YTaP2Cl2 [P-6m2] was studied in rev-vdW-DF2 (remark: doubtful), where its density of states within about 0.2 eV of the Fermi level equals 0.696 states/eV per atom.

CoW2Ge3Si3 [I4mm] was studied in MS2, where its density of states within about 0.2 eV of the Fermi level equals 0.184 states/eV per atom.

Within GGA-PBE, manganese monosulfide (MnS) [P63/mmc] (remark: doubtful) is found to have a density of states within about 0.2 eV of the Fermi level of 0.064 states/eV per atom.

Within DFT-LDA, NbWSSe3 [P3m1] (-1% biaxial strain in the (0001) plane) is found to have a density of states within about 0.2 eV of the Fermi level of 0.470 states/eV per atom.

Hg2PBr [P3m1] was studied in SCAN, where its density of states within about 0.2 eV of the Fermi level equals 0.276 states/eV per atom and its mean Fermi velocity equals 6.447 10⁵ m/s.

NbSn2S5Se [P3m1] was studied in r²SCAN, where its density of states within about 0.2 eV of the Fermi level equals 0.276 states/eV per atom.

TiPdSi2 [P21/m] (under an applied pressure of 6 GPa) was studied in GGA-PBEsol, where its density of states within about 0.2 eV of the Fermi level equals 0.326 states/eV per atom.

Within r²SCAN, Ti [Fm-3m] is found to have a density of states within about 0.2 eV of the Fermi level of 1.558 states/eV per atom and a mean Fermi velocity of 3.496 10⁵ m/s.

Within GGA-PBE, AlGa3Bi4 [P-43m] (cell parameters taken from AlGa3Sb4) (remark: doubtful) is found to have a density of states within about 0.2 eV of the Fermi level of 0.048 states/eV per atom.

Within DFT-LDA, orthorhombic NiGe [Pnma] is found to have a density of states within about 0.2 eV of the Fermi level of 0.275 states/eV per atom.

Within GGA-PBEsol, MgCo2O3 [P3m1] (at 16 GPa) (remark: doubtful) is found to have a density of states within about 0.2 eV of the Fermi level of 0.620 states/eV per atom and a spin polarisation near the Fermi level of -24.01 %.

Within GGA-PBEsol, RuIrCo [Imm2] is found to have a density of states within about 0.2 eV of the Fermi level of 1.142 states/eV per atom, a mean Fermi velocity of 3.790 10⁵ m/s, a spin polarisation near the Fermi level of -18.66 % and a largest spin moment on one atom of 0.926 μB.

Within DFT-LDA, W3Mo3B2P2 [Amm2] (-1% biaxial strain in the (001) plane) is found to have a density of states within about 0.2 eV of the Fermi level of 0.534 states/eV per atom, an energy relative to the unstrained cell of 3.606 meV/atom and a mean in-plane stress, positive in tension of -4.592 GPa.

As measured, PtSe2 (P-3m1) has a plasma energy of 1.09 eV (in the basal plane, at 10 K, from infrared reflectivity, on a single crystal). As measured, PtSe2 (P-3m1) at ambient pressure has a plasma energy of 1.09 eV (in the basal plane, 10 K, Drude-Lorentz fit to infrared conductivity). Within PBE+D3(BJ), CdI2-type platinum(IV) selenide (under an applied pressure of 1 GPa) is found to have a density of states within about 0.2 eV of the Fermi level of 0.241 states/eV per atom, a mean Fermi velocity of 4.810 10⁵ m/s, a Drude plasma energy (mean over directions) of 3.058 eV, a Drude plasma energy (in the basal plane) of 3.219 eV, a Drude plasma energy (along c) of 2.707 eV and a resistivity times mean free path, ρλ (mean over directions) of 27.59 10⁻¹⁶ Ω m².

Sn4As3 [R-3m] (uniaxial strain ε = +3.6% along [1-100]) was studied in GGA-PBEsol (remark: doubtful), where its density of states within about 0.2 eV of the Fermi level equals 0.373 states/eV per atom.

Within r²SCAN, PtNiSi [F-43m] (at 15 GPa) is found to have a density of states within about 0.2 eV of the Fermi level of 0.532 states/eV per atom and a mean Fermi velocity of 7.521 10⁵ m/s.

Within rev-vdW-DF2, CuSnS2 [P4mm] is found to have a density of states within about 0.2 eV of the Fermi level of 0.358 states/eV per atom and a mean Fermi velocity of 5.895 10⁵ m/s.

In2CuSn [C2/m] (under an applied pressure of 0.5 GPa) was studied in GGA-PBEsol, where its density of states within about 0.2 eV of the Fermi level equals 0.388 states/eV per atom and its mean Fermi velocity equals 11.13 10⁵ m/s.

Within rev-vdW-DF2, Pb2NiN2 [I4/mmm] is found to have a density of states within about 0.2 eV of the Fermi level of 0.695 states/eV per atom.

Within GGA-PBEsol, MnFe3 [Pmm2] (+1.6% biaxial strain in the (010) plane, other dimensions held) is found to have a density of states within about 0.2 eV of the Fermi level of 1.136 states/eV per atom, a mean Fermi velocity of 2.974 10⁵ m/s, an energy relative to the unstrained cell of 12.13 meV/atom and a mean in-plane stress, positive in tension of 11.47 GPa.

PbGe [P63mc] was studied in DFT-LDA, where its density of states within about 0.2 eV of the Fermi level equals 0.172 states/eV per atom.

hexagonal diamond Sn [P63/mmc] was studied in rev-vdW-DF2 (remark: doubtful), where its density of states within about 0.2 eV of the Fermi level equals 0.062 states/eV per atom.

Ti3PtSi4 [Pm] (-1.6% biaxial strain parallel to (001)) was studied in DFT-LDA, where its density of states within about 0.2 eV of the Fermi level equals 0.614 states/eV per atom.

orthorhombic OsB2 [Pmmn] was studied in SCAN, where its density of states within about 0.2 eV of the Fermi level equals 0.180 states/eV per atom.